1. C<sub>2</sub>H<sub>10</sub>N<sub>2</sub>O<sub>5</sub> (space group P2<sub>1</sub>2<sub>1</sub>2, #18), at a pressure of 2 GPa: HSE06+D3(BJ) theoretical electronic band gap 5.08 eV
2. Au<sub>2</sub>Se (space group Cmcm, #63): DFT-PBEsol volume 22.1 Å³ per atom
3. Co<sub>2</sub>Pd<sub>2</sub>Pt<sub>3</sub> (space group C2/m, #12), in the ferromagnetic phase: DFT-PBEsol lattice parameter a 8.493 Å, unit-cell edge length b 3.798 Å, unit-cell parameter c 6.057 Å, calculated density 15.74 g/cc, average nearest-neighbor distance ⟨d<sub>NN</sub>⟩ 2.616 Å, conventional unit cell angle β 98.34 deg
4. C<sub>5</sub>H<sub>5</sub>FIN (space group P2<sub>1</sub>/m, #11): rVV10 electron effective mass m* 2.02 mₑ
5. Sr2N (space group R-3m): rev-vdW-DF2 theoretical electronic band gap 0.00 eV
6. GeMo<sub>5</sub> (space group Cmmm, #65): DFT-r2SCAN (remark: doubtful: the average over energy may be far from the value at the Fermi level itself, and can even change the other way) N(E) within ~0.2 eV of E<sub>F</sub> 0.785 states/eV per atom
7. Al<sub>4</sub>Ga<sub>3</sub>InN<sub>8</sub> (space group P3m1, #156), at a pressure of 3 GPa: DFT-HSE06 volume 11.2 Å³ per atom
8. LiAlSe2 (space group I-42d): DFT-PBEsol directional harmonic mean hole mass ⟨1/m<sub>h</sub>*⟩⁻¹ 0.537 mₑ
9. C<sub>8</sub>H<sub>10</sub>N<sub>2</sub> (space group P2<sub>1</sub>/c, #14): TASK directional harmonic mean hole mass ⟨1/m<sub>h</sub>*⟩⁻¹ 1.753 mₑ
10. Fe5Ge (space group P-3m1): DFT-PBEsol N(E) within ~0.2 eV of E<sub>F</sub> 0.831 states/eV per atom, spin polarization P close to the Fermi level -19.31 %, largest atomic spin magnetic moment 2.384 μ_B
11. Au<sub>2</sub>Ba<sub>2</sub>Zn (space group C2/m, #12), (001) plane strained biaxially by +1.6%, remaining dimensions unchanged: DFT-PBEsol theoretical electronic band gap 0.00 eV
12. Fe<sub>2</sub>SnZr (space group Fm-3m, #225), at the lattice parameters of ZrRu<sub>2</sub>Sn: PET-OMat-S (machine-learned potential) longitudinal wave speed c<sub>L</sub> in a polycrystal 4.755 km s⁻¹, isotropic aggregate V<sub>S</sub> 2.793 km s⁻¹, Debye temperature from elastic constants 358.9 K
13. Pb<sub>2</sub>STe<sub>3</sub>Zn<sub>2</sub> (space group R3m, #160): DFT-PBEsol directional harmonic mean hole mass ⟨1/m<sub>h</sub>*⟩⁻¹ 0.348 mₑ
14. Pd3Co (space group P63/mmc): DFT-PBEsol N(E) within ~0.2 eV of E<sub>F</sub> 1.392 states/eV per atom, spin polarization P close to the Fermi level -73.51 %, largest atomic spin magnetic moment 2.074 μ_B, magnetocrystalline anisotropy energy (positive for an easy axis) 0.098 meV atom⁻¹, MCA energy density (+ easy axis, − easy plane) 1.142 MJ/m³, μ<sub>orb</sub> of the most magnetic element 0.121 μ_B; vs experimental value: Co0.25Pd0.75 (alloy, Fm-3m): magnetic anisotropy constant 0.07 MJ/m³ (perpendicular film anisotropy Ku = MsHk/2, 50 nm sputtered film on MgO seed, nominal composition, approximate); Pd3Co (alloy, Fm-3m): ordered moment 2 μB (for Co, neutron diffuse scattering)
15. Mo<sub>2</sub>Ni (space group I4/mcm, #140), biaxially strained by -0.8% in the (001) plane: DFT-r2SCAN volume 13.9 Å³ per atom
16. ferroelectric LiTaO3 (space group R3c): DFT-PBEsol (remark: doubtful) electron effective mass m* 0.94 mₑ
17. V3PtN (space group Pm-3m): DFT-r2SCAN formation energy from the elements -0.89 eV/atom
18. GeNb (space group Immm, #71), -1.5% [100] uniaxial strain: DFT-r2SCAN lattice parameter a 3.377 Å, unit-cell edge length b 5.212 Å, unit-cell parameter c 7.948 Å, calculated density 7.861 g/cc, average nearest-neighbor distance ⟨d<sub>NN</sub>⟩ 2.578 Å, distance from germanium to the closest atom in its first coordination shell 2.479 Å
19. Ag<sub>6</sub>CdGe (space group P4/mmm, #123): DFT-r2SCAN volume 17.6 Å³ per atom
20. C<sub>10</sub>H<sub>8</sub>N<sub>2</sub>O<sub>2</sub>Se (space group P-1, #2): DD-RSH-CAM theoretical electronic band gap 4.35 eV
21. C<sub>24</sub>H<sub>15</sub>BiF<sub>6</sub>O<sub>8</sub>S<sub>8</sub> (space group P-1, #2): r2SCAN+D3(BJ) theoretical minimum direct band gap 0.468 eV
22. C<sub>10</sub>H<sub>4</sub>Cl<sub>2</sub>N<sub>4</sub>Se<sub>4</sub> (space group P2<sub>1</sub>/c, #14): DFT (LDA) (remark: doubtful) electron effective mass m* 0.87 mₑ
23. Hf2SnS2Se4 (space group P3m1), at 3 GPa: r2SCAN+D3(BJ) electron effective mass m* 0.43 mₑ
24. S<sub>4</sub>TaV (space group P-1, #2): DFT-HSE06 theoretical electronic band gap 0.00 eV
25. IrMg<sub>3</sub>O<sub>6</sub> (space group R-3, #148), biaxially strained by +1% in the (0001) plane: DFT (LDA) theoretical electronic band gap 0.00 eV
26. CrMnNb<sub>2</sub> (space group Fm-3m, #225): SevenNet-l3i5 (machine-learned potential) isotropic shear modulus μ (Hill approximation) 39.29 GPa, VRH-averaged elastic modulus E 111.9 GPa, stiffness matrix element C11 317.0 GPa, stiffness matrix element C12 208.2 GPa, stiffness matrix element C44 31.55 GPa, ν (Hill average) 0.424
27. Mn2Co3Zn (space group P-3m1): SevenNet-0 (machine-learned potential) volume 11.8 Å³ per atom
28. ZrPdCuIn (space group F-43m): MS-PBEl N(E) within ~0.2 eV of E<sub>F</sub> 0.386 states/eV per atom, average Fermi velocity 4.870 10⁵ m/s
29. KNaSrCaI6 (space group R3): MACE-MPA-0 (machine-learned potential) formation energy from the elements -1.69 eV/atom
30. Cd<sub>3</sub>MgS<sub>2</sub>SeTe (space group Pm, #6), at the lattice parameters of MgZn<sub>3</sub>S<sub>2</sub>TeSe: DFT-r2SCAN average nearest-neighbor distance ⟨d<sub>NN</sub>⟩ 2.445 Å, average of the 4 shortest interatomic distances from the Cd site 2.523 Å
31. CaCr<sub>2</sub>O<sub>5</sub> (space group P2<sub>1</sub>/m, #11): DFT-HSE06 (remark: not the ground state; doubtful: it includes the strain energy of another functional's geometry) formation energy from the elements -2.15 eV/atom
32. ordered Hf<sub>0.2</sub>Ti<sub>0.8</sub>W (space group P4/mmm, #123): DFT-r2SCAN formation energy from the elements 0.15 eV/atom